Task: estimate the r2SCAN meta-GGA result for cobalt on the magnesium site (Co_Mg) in γ-Mg2SiO4 (1 in every 16 substituted).
Answer: total magnetic moment per cell 3 Bohr magnetons and maximum atom-resolved spin moment 2.606 Bohr magnetons

Task: estimate the r2SCAN meta-GGA result for a (100) film of Mn2Pt5Zn (about 8 Å thick ({110} on the underlying cubic axes), with Fe for the outermost Mn).
Answer: DOS within ~0.2 eV of EF 0.534 states/eV per atom, spin polarization near the Fermi level -17.36 % and maximum atom-resolved spin moment 4.140 Bohr magnetons

Task: estimate the MACE-MPA-0 (machine-learned potential) result for bismuth on the antimony site (Bi_Sb) in ordered LaAs0.5Sb0.5 (R-3m, #166) (1 in every 7 substituted).
Answer: energy of substitution 0.5 eV

Task: estimate the r2SCAN meta-GGA result for ordered CdS0.4Se0.2Te0.4 (Cm, #8).
Answer: V/N 30 Å3/atom

Q: What does HSE06 hybrid DFT give for a neutral nickel vacancy (V_Ni) (13-fold site) in Ni6Zn2Ge (P-62m, #189) (27-atom simulation cell, with respect to the elemental phases) (remark: doubtful: it includes the strain energy of another functional's geometry)?
A: The E_form is 1.0 eV.

Task: estimate the HSE06 hybrid DFT result for the (10-10) surface of Pd6Ge2As (P-62m) (5.9 Å film).
Answer: theoretical band gap 0.0 eV

Task: estimate the DFT-LDA result for a neutral Si vacancy in NiSi2 (I4/mmm) (under -0.75% of biaxial strain in the (001) plane, 24-atom cell, Ni-rich) (remark: doubtful: it includes the strain energy of another functional's geometry).
Answer: E_form 0.6 eV

Q: What does DFT-LDA give for CaRuO3 (P6322, #182)?
A: The V/N is 13 Å3/atom.
When CaRuO3 (Pnma) is measured, the volume is 11.29 Å³/atom (diffraction).